Computed values

compound, space group, case, theory, volume [Å³/atom], observed
CdSnO2, P4/mmm, -, RPBE, 15.7, -
Ti2ZrBa3O9, "Pmm2, no. 25", -0.8% [010] uniaxial strain, PET-OMat-S (machine-learned potential), 14.1, -
ordered Ta1.6Nb0.4B, "C2/m, no. 12", -, SevenNet-0 (machine-learned potential), 15.0, -
InAl3P4, P3m1, -, GFN1-xTB (tight binding), 22.7, -
AlIn2N3, "Cmc21, no. 36", +1.5% equibiaxial strain in (100), PBEsol+D3, 13.9, -
AgMo3, "P2/m, no. 10", +3% [100] uniaxial strain, PET-MAD-S 1.6 (machine-learned potential), 16.1, -
Al3Ir, "R-3m, no. 166", -2.4% [1-100] uniaxial strain, DFT (r2SCAN), 14.8, -
Sn2CdZnBa4, "R-3m, no. 166", -, DFT (r2SCAN), 37.4, -
ordered Mg0.25Zn0.75O, "P3m1, no. 156", -, optB88-vdW, 12.2, -
trimagnesium diantimonide, "P-3m1, no. 164", -0.5% equibiaxial strain in (11-20), MS2, 25.7, unstrained Mg3Sb2 (P-3m1): volume 26.18 Å³/atom (diffraction)
Zn3Cd2Se4Te, "Imm2, no. 44", -, revPBE, 28.8, -
W, Im-3m, -1% biaxial strain in the (110) plane, SevenNet-l3i5 (machine-learned potential), 16.1, "unstrained W (Im-3m): volume 15.85 Å³/atom (298 K, diffraction)"
rock salt gallium mononitride, -, -, DFT (LDA), 9.2, GaN (P63mc): volume 11.52 Å³/atom (diffraction)
YSiGeNbS8, "I-4m2, no. 119", -, DFT (LDA), 21.0, -
NaCl-type tin antimonide, -, +1.6% equibiaxial strain in (001), SevenNet-l3i5 (machine-learned potential), 30.5, unstrained SnSb (Fm-3m): volume 28.79 Å³/atom (diffraction)
NiPtSi2, "Pmn21, no. 31", -, PET-OMAD-S (machine-learned potential), 13.4, -
CuAu-ordered GaP0.5As0.5, -, -, GFN1-xTB (tight binding), 23.2, -
silver metaantimonate, "Fd-3m, no. 227", -, DFT (r2SCAN), 13.6, "volume 13.44 Å³/atom (298 K, diffraction)"
hafnium(IV) silicate, "Cmmm, no. 65", -, MACE-MPA-0+D3(BJ) (machine-learned potential), 10.0, HfSiO4 (I41/amd): volume 10.73 Å³/atom (diffraction)
LiCoAs, P4/nmm, -, SevenNet-l3i5 (machine-learned potential), 14.4, -
cubic double perovskite MgSr2TeO6, Fm-3m, -, LAK, 12.6, -
FeCoPdNi, Pmmm, -, DFT-PBE, 12.4, -
MgHgCl4, P-4m2, at 1 GPa, PET-OMat-S+D3(BJ) (machine-learned potential), 24.0, -
HfSiP2I2, "Pm, no. 6", at p = 0.5 GPa, r2SCAN+D3(BJ), 28.8, -
Mo2Nb2CO3, "P3m1, no. 156", -, DFT-PBEsol, 10.8, -
ordered TiSi0.75Ge0.25, "P2/m, no. 10", -, PET-OMat-S (machine-learned potential), 15.1, -
GaTlSTe, "Fmmm, no. 69", at p = 1 GPa, SevenNet-l3i5 (machine-learned potential), 26.6, -
PbCd2SSe2, P-3m1, +2.4% biaxial strain in the (0001) plane, DFT-PBE, 25.2, -
ordered Sn0.5Ge0.5Te, "Pmn21, no. 31", at p = 4 GPa, rev-vdW-DF2, 26.9, -
TaAs, P63mc, -, DFT-PBEsol, 18.0, -
BaAl4, I4/mmm, +1.5% biaxial strain in the (001) plane, PBE+D3, 23.7, -
manganese(III) orthophosphate, "Cmcm, no. 63", +1% equibiaxial strain in (001), SevenNet-0 (machine-learned potential), 11.5, -